Q: What does r2SCAN give for In6SbPTe4 (space group #12)?
A: The frequency of the lowest Γ-point optical mode (negative values denote imaginary frequencies) is 42.59 cm⁻¹.

Task: estimate the LDA result for Pb3GeSi10 (space group #160) (in the Sn3GeSi10 lattice).
Answer: N(E) within ~0.4 eV of E_F 0.127 states/eV per atom

Task: estimate the PBEsol result for Ca3SeC3 (space group #187) (ε = -2.25% along [0001], all other strain components zero).
Answer: strain energy per atom 4.657 meV per atom and σ_uniaxial (tensile > 0) -3.043 GPa

Task: estimate the SCAN result for YSc2Rh3 (space group #123) (remark: doubtful).
Answer: N(E) within ~0.2 eV of E_F 0.317 states/eV per atom

Task: estimate the HISS result for W8Hg (space group #139) (ε = +3.6% along [001], all other strain components zero).
Answer: N(E) within ~0.2 eV of E_F 0.541 states/eV per atom, strain energy per atom 31.77 meV per atom and σ_uniaxial (tensile > 0) 16.89 GPa

Q: What does HSE06+D3 give for Na2ZrCl6 (space group #148)?
A: The theoretical direct gap E_g,dir is 5.075 eV.

Task: estimate the MS1 result for Ti2SiC (space group #123).
Answer: N(E) within ~0.2 eV of E_F 0.148 states/eV per atom

Experiment gives unstrained Si3N4 (P31c) an optical gap of 5.6 eV (powder, diffuse reflectance edge).
Q: What does GFN1-xTB (tight binding) give for α-Si3N4 (space group #159) ((11-20) biaxial strain, ε = +1.5%)?
A: The theoretical direct gap E_g,dir is 4.728 eV.

Task: estimate the SCAN+rVV10 result for Nb6Mo4CoRu (space group #139) (remark: doubtful: it includes the strain energy of another functional's geometry).
Answer: E_form -0.18 eV per atom

Q: What does HSEsol give for BaAuSi2P3 (space group #11)?
A: The theoretical band gap is 1.38 eV.

Task: estimate the PBEsol result for Ta2GeSi3 (space group Cm) (on the lattice of W2GeSi3).
Answer: N(E) within ~0.2 eV of E_F 0.265 states/eV per atom, polarization-averaged intraband plasma energy 5.738 eV and ⟨ρλ⟩ (orientational average) 12.64 10⁻¹⁶ Ω m²

Q: What does HSE06 give for Co2Ir2Sb4TeSe3 (space group #1)?
A: The theoretical band gap is 1.20 eV.

Q: What does PBEsol give for Sr2Pd3Ge (space group R-3m)?
A: The ρ(300 K) is 22.5 μΩ·cm.

As measured, unstrained SiC (P63mc) has a volume of 10.34 Å³/atom (diffraction).
Q: What does r2SCAN+rVV10 give for 2H-SiC (space group P63mc) (+1.5% biaxial strain in the (11-20) plane)?
A: The volume per atom is 10.6 Å3/atom.

Q: What does WC give for TiPd7 (space group #225)?
A: The N(E) within ~0.2 eV of E_F is 1.120 states/eV per atom.

Q: What does PBEsol give for MgBr2 (space group #122)?
A: The static k value is 4.7.

Experimentally, Tl2PtCl6 (Fm-3m) has a = 9.76 Å (K2PtCl6 type) and a density of 5.76 g/cm³ (290 K).
Task: estimate the r2SCAN result for Tl2PtCl6 (space group #225).
Answer: lattice constant a 9.844 Å, volumetric mass density 5.685 g/cc, mean nearest-neighbour distance 2.586 Å and mean nearest-neighbour (NN) separation for chlorine 2.330 Å

Task: estimate the SevenNet-l3i5 (machine-learned potential) result for In2GaAlN4 (space group R3m).
Answer: E_form -0.36 eV per atom

Q: What does r2SCAN give for CsK4H5 (space group C2/m) (remark: without LO-TO splitting)?
A: The highest Γ-point phonon frequency is 770 cm⁻¹.

Task: estimate the PBEsol result for SrAcGaO4 (space group #107) (remark: without LO-TO splitting).
Answer: highest Γ-point phonon frequency 614 cm⁻¹

Q: What does HSE06 give for Sr2Ag3In (space group #8)?
A: The N(E) within ~0.2 eV of E_F is 0.489 states/eV per atom.

Q: What does DD-RSH-CAM give for Ca2SiO4 (space group #55)?
A: The theoretical band gap is 6.95 eV.

Task: estimate the SCAN result for AlVCl6 (space group R-3).
Answer: theoretical band gap 0.81 eV

Q: What does HSE06 give for ScCuSi (space group P63/mmc) (-0.8% biaxial strain in the (0001) plane)?
A: The frequency of the lowest Γ-point optical mode (negative values denote imaginary frequencies) is -152.8 cm⁻¹.

Task: estimate the r2SCAN result for In6PSb5 (space group #21) (at p = 2 GPa) (remark: without LO-TO splitting).
Answer: highest Γ-point phonon frequency 302 cm⁻¹

Q: What does r2SCAN give for TiCu (space group Pmma)?
A: The N(E) within ~0.2 eV of E_F is 0.706 states/eV per atom, the mean Fermi velocity ⟨v_F⟩ is 2.932 10⁵ m/s, the spin polarization around the Fermi energy is 24.97 % and the largest atomic spin magnetic moment is 0.660 μB.

Task: estimate the HSE06 result for NaLi3Zn2Ge2Se8 (space group #1).
Answer: theoretical band gap 2.85 eV

Q: What does PBEsol+DMFT give for Li3Ru (space group P63/mmc)?
A: The long-time d-shell moment in the paramagnet (maximum over sites) is 0.499 μB, the largest instantaneous d-shell magnetic moment is 1.433 μB and the quasiparticle mass renormalisation is 1.612.

Task: estimate the GAM result for CsAg2Cl3 (space group #71).
Answer: volume per atom 30.9 Å3/atom

Task: estimate the PBEsol result for SiS2 (space group Pnnm).
Answer: theoretical band gap 0.51 eV

Task: estimate the PET-OMat-S (machine-learned potential) result for MnPt5 (space group #65).
Answer: E_form -0.25 eV per atom

Task: estimate the HSE06 result for InAl4SbAs4 (space group #160) ((11-20) biaxial strain, ε = +0.5%).
Answer: relative change in the (11-20) interplanar spacing -0.296 %